Crystal; Symmetry; System; Method; Remark; Result; experimental value
orthorhombic NaBiSSe (100); No. 31; 4.2 Å film; PBE; -; "mean nearest-neighbour (NN) spacing 2.738 Å; film thickness (nucleus to nucleus) 3.253 Å; closest atom–atom distance 2.611 Å"; -
carobbiite (potassium fluoride); -; (001) face, 13.6 Å film; PBEsol; -; VBM depth below vacuum 6.03 eV; KF (Fm-3m): ionisation energy = 10.44 eV (photoelectric threshold)
rhombohedral ordered In0.5Ga0.5Se; No. 160; isolated sheet, 1 layer; revPBE+D3(BJ); doubtful; electron affinity χ 4.02 eV; -
monoclinic Pt4Tl2Bi3I3; No. 8; isolated sheet, 2 layers; PBE+D3(BJ); doubtful; electron affinity χ 3.89 eV; -
rhombohedral LaY (11-20); No. 160; 7.4 Å film; PBE; -; DOS within ~0.2 eV of EF 1.694 states/eV per atom; -
trigonal InGaNAs (11-20); No. 156; 7.1 Å film; LDA; -; electron affinity χ 4.52 eV; -
orthorhombic potassium metazirconate; No. 62; -; PBE0@PBE; -; "calculated widest gap in the density of states around EF 6.120 eV; calculated E_LUMO − E_HOMO 6.120 eV"; -
monoclinic Ta2NbTe6 (010); No. 12; 7.2 Å film; r²SCAN; -; vacuum work function 5.04 eV; -
tetragonal YRu2Si2; No. 139; neutral Y on the Ru site (YRu), 25-atom cell, from the pure elements; PBEsol; -; formation energy E_f 3.10 eV; -
hexagonal BaAu5; No. 191; -; LDA; -; V/N 21.6 Å³/atom; volume = 21.23 Å³/atom (diffraction)
Ge5Si3; Cm; -; r²SCAN; -; "unit-cell edge length a 14.65 Å; b 3.928 Å; cell parameter along the c axis 6.798 Å"; -
Cd8S4Se3Te; Pm; neutral Se vacancy (site 1 of 3), 32-atom cell, from the pure elements; PET-OMat-S (machine-learned potential); -; formation energy E_f 2.75 eV; -
monoclinic ordered Sn0.25Si0.75O2; No. 5; -; PBE+D3; -; effective mass of electrons 0.75 m_e; -
cubic cobalt(II) aluminate; No. 227; -; LDA; -; highest spin magnetic moment among all atomic sites 2.437 μB; ordered moment = 1.9 μB (spinel, for Co, collinear, along [001])
L11 PtCu; R-3m; neutral Cu vacancy, 32-atom cell, Cu-rich; PBEsol; -; formation energy E_f 1.32 eV; -
4H-zinc(II) sulfide (11-20); -; 5.7 Å film; HSE06@PBE; -; electron affinity χ 3.09 eV; ZnS (phase not stated): electron affinity = 4 eV